Simulation summary

With DFT-PBE, we obtain for monoclinic AgHgInI6 in C2, monoclinic a volume of 86.6 Å3/atom.
With DFT-PBE, we obtain for monoclinic Li3Ni2SbO6 in C2/m, monoclinic a volume of 9.7 Å3/atom. In the lab, Li3Ni2SbO6 (C2/m) shows a volume of 9.40 Å³/atom (298 K, diffraction).
With DFT-r2SCAN, we obtain for orthorhombic Cs2CoSiO5 in Aem2, orthorhombic a volume of 19.9 Å3/atom.
With DFT-PBE, we obtain for rhombohedral PbSeO3 in R3m, rhombohedral a volume of 18.3 Å3/atom. In experiments on PbSeO3 (P21/m), the volume is 16.00 Å³/atom (diffraction).
Calculations on NaMn3O6 in Cmmm with DFT-r2SCAN yield a volume of 10.0 Å3/atom.
Calculations on orthorhombic V2IrSi in Ama2, orthorhombic with DFT-r2SCAN yield a volume of 13.0 Å3/atom.
Calculations on Cs2MgGeSe4 in C2 with DFT-PBE yield a volume of 37.6 Å3/atom.
With r²SCAN+rVV10, we obtain for orthorhombic Cs2Zn3SnAs4 in Ibam, orthorhombic a volume of 26.7 Å3/atom.
With DFT-PBE, we obtain for LiCaGa2Ge2 in P-3m1 a volume of 19.8 Å3/atom.
With DFT-r2SCAN, we obtain for monoclinic CoFeSeS3 in Pm, monoclinic (no spin) a volume of 14.5 Å3/atom.
With DFT-r2SCAN, we obtain for Li11Sm2Rh3 in P4/mmm a volume of 19.5 Å3/atom.
Calculations on tetragonal NiMnTeO6 in P-42_1m, tetragonal with r²SCAN+U yield a volume of 10.4 Å3/atom.
Calculations on orthorhombic PbLuCuSe3 in Cmcm, orthorhombic with rev-vdW-DF2 yield a volume of 23.3 Å3/atom.
With r²SCAN+U+rVV10, we obtain for K2MoCl6 in C2/m a volume of 26.0 Å3/atom. In experiments on K2MoCl6 (Fm-3m), the volume is 26.55 Å³/atom (diffraction).
With DFT-HSE06, we obtain for triclinic Li4TeO5 in P-1, triclinic a volume of 9.1 Å3/atom. As measured, it has a volume of 9.12 Å³/atom (diffraction).
With r²SCAN+U, we obtain for monoclinic Mn2O3 in C2/c, monoclinic a volume of 10.3 Å3/atom. In the lab, Mn2O3 (Ia-3) shows a volume of 10.48 Å³/atom (diffraction).
With r²SCAN+D4, we obtain for trigonal Bi4GeS7 in P-3m1, trigonal a volume of 25.3 Å3/atom.
Calculations on triclinic NaCo2F6 in P1, triclinic with r²SCAN+U yield a volume of 12.5 Å3/atom.
With DFT-r2SCAN, we obtain for hexagonal Sc3Zr2Pt3 in P6_3/mcm, hexagonal a volume of 19.7 Å3/atom.
Calculations on orthorhombic Ru4Pt5Pb in Cmmm, orthorhombic with DFT-PBE yield a volume of 15.7 Å3/atom.
With DFT-PBE, we obtain for cubic HoAu in Pm-3m, cubic a volume of 23.0 Å3/atom. In experiments on it, the volume is 22.20 Å³/atom (diffraction).
With DFT-r2SCAN, we obtain for tetragonal Y3Bi4O8Cl5 in P4mm, tetragonal a volume of 17.7 Å3/atom.
With DFT-PBE, we obtain for tetragonal MnAu4 in I4/m, tetragonal a volume of 17.3 Å3/atom.
With DFT-r2SCAN, we obtain for Ba2YInSe5 in Cmc21 a volume of 30.4 Å3/atom. As measured, it has a volume of 29.37 Å³/atom (153 K, diffraction).
Calculations on tetragonal Fe2NiRh4Sn in I4/mmm, tetragonal with DFT-r2SCAN yield a volume of 13.9 Å3/atom.
Calculations on LaMgGeH in P-6m2 with DFT-PBE yield a volume of 19.0 Å3/atom.
With DFT-PBE, we obtain for orthorhombic CsLi5Te2Cl2 in C222, orthorhombic a volume of 26.4 Å3/atom.
Calculations on tetragonal BaPdSn3 in I4mm, tetragonal with DFT-PBE yield a volume of 27.9 Å3/atom.
With DFT-r2SCAN, we obtain for KCuFeSe2 in Cccm a volume of 22.1 Å3/atom.
With DFT-PBE, we obtain for orthorhombic Cs2AgAsSe4 in Fddd, orthorhombic a volume of 38.1 Å3/atom.
With r²SCAN+U, we obtain for triclinic Ba2SrCr2O8 in P1, triclinic a volume of 15.1 Å3/atom.
With HSEsol, we obtain for RbNaCdTe2 in Cccm a volume of 35.0 Å3/atom.